First-principles data

When Ru3NiSi2 (P-4m2) is calculated with PBEsol, the intraband plasma frequency ω_p (isotropic average) is 5.649 eV, the free-carrier plasma energy in the ab plane is 5.812 eV, the Drude plasma frequency for light polarized along c is 5.307 eV, the product of resistivity and electron mean free path, averaged over directions is 6.835 10⁻¹⁶ Ω m², the basal-plane resistivity scaling figure of merit (ρ_0λ) is 6.842 10⁻¹⁶ Ω m² and the ρλ along the c-axis is 6.823 10⁻¹⁶ Ω m². We ran r²SCAN on L12 Pt3Cd (in the unit cell of Pt3In) and found that its intraband plasma frequency ω_p (isotropic average) is 6.343 eV and its product of resistivity and electron mean free path, averaged over directions is 6.687 10⁻¹⁶ Ω m². When Ga2NAs (R3m) (at 3 GPa) is calculated with r²SCAN (remark: doubtful), the intraband plasma frequency ω_p (isotropic average) is 2.230 eV, the free-carrier plasma energy in the ab plane is 2.499 eV and the Drude plasma frequency for light polarized along c is 1.560 eV. We ran r²SCAN on Sr2CaInO (No. 123) and found that its intraband plasma frequency ω_p (isotropic average) is 3.081 eV, its free-carrier plasma energy in the ab plane is 2.541 eV, its Drude plasma frequency for light polarized along c is 3.945 eV, its product of resistivity and electron mean free path, averaged over directions is 27.14 10⁻¹⁶ Ω m², its basal-plane resistivity scaling figure of merit (ρ_0λ) is 41.06 10⁻¹⁶ Ω m² and its ρλ along the c-axis is 16.17 10⁻¹⁶ Ω m². When MgPd2 (Fd-3m) is calculated with r²SCAN, the intraband plasma frequency ω_p (isotropic average) is 6.283 eV and the product of resistivity and electron mean free path, averaged over directions is 8.540 10⁻¹⁶ Ω m². We ran r²SCAN on MoRh2Al (No. 139) (remark: doubtful) and found that its intraband plasma frequency ω_p (isotropic average) is 4.248 eV, its free-carrier plasma energy in the ab plane is 3.946 eV, its Drude plasma frequency for light polarized along c is 4.795 eV, its product of resistivity and electron mean free path, averaged over directions is 11.81 10⁻¹⁶ Ω m², its basal-plane resistivity scaling figure of merit (ρ_0λ) is 12.30 10⁻¹⁶ Ω m² and its ρλ along the c-axis is 10.94 10⁻¹⁶ Ω m². We ran PBEsol on LaSiAl (No. 194) and found that its intraband plasma frequency ω_p (isotropic average) is 2.433 eV, its free-carrier plasma energy in the ab plane is 2.596 eV, its product of resistivity and electron mean free path, averaged over directions is 41.23 10⁻¹⁶ Ω m², its basal-plane resistivity scaling figure of merit (ρ_0λ) is 36.83 10⁻¹⁶ Ω m² and its ρλ along the c-axis is 54.16 10⁻¹⁶ Ω m². As measured, LaSiAl (I41md) has a plasma energy of 1.49 eV (single crystal, 295 K, infrared reflectivity). When Sc3GaO (No. 221) is calculated with PBEsol, the intraband plasma frequency ω_p (isotropic average) is 3.686 eV, the product of resistivity and electron mean free path, averaged over directions is 13.97 10⁻¹⁶ Ω m², the VRH Poisson's ratio is 0.231, the longitudinal wave velocity of the polycrystalline aggregate is 6.826 km s⁻¹, the shear sound speed (polycrystalline) is 4.037 km s⁻¹ and the elastic Debye temperature θ_D is 529.3 K. When AgAl5 (No. 12) (in the unit cell of NiAl5) is calculated with PBEsol (remark: doubtful), the intraband plasma frequency ω_p (isotropic average) is 9.063 eV. We ran r²SCAN on Nb2PtAu (No. 123) and found that its intraband plasma frequency ω_p (isotropic average) is 6.004 eV, its free-carrier plasma energy in the ab plane is 6.386 eV, its Drude plasma frequency for light polarized along c is 5.157 eV, its product of resistivity and electron mean free path, averaged over directions is 8.909 10⁻¹⁶ Ω m², its basal-plane resistivity scaling figure of merit (ρ_0λ) is 7.734 10⁻¹⁶ Ω m² and its ρλ along the c-axis is 12.79 10⁻¹⁶ Ω m². When La2Al3Si (Pmm2) is calculated with r²SCAN, the intraband plasma frequency ω_p (isotropic average) is 3.169 eV and the product of resistivity and electron mean free path, averaged over directions is 24.66 10⁻¹⁶ Ω m². When AlLaNi2As2 (P-3m1) is calculated with PBEsol (remark: doubtful: two programs disagree under PBEsol), the intraband plasma frequency ω_p (isotropic average) is 1.834 eV.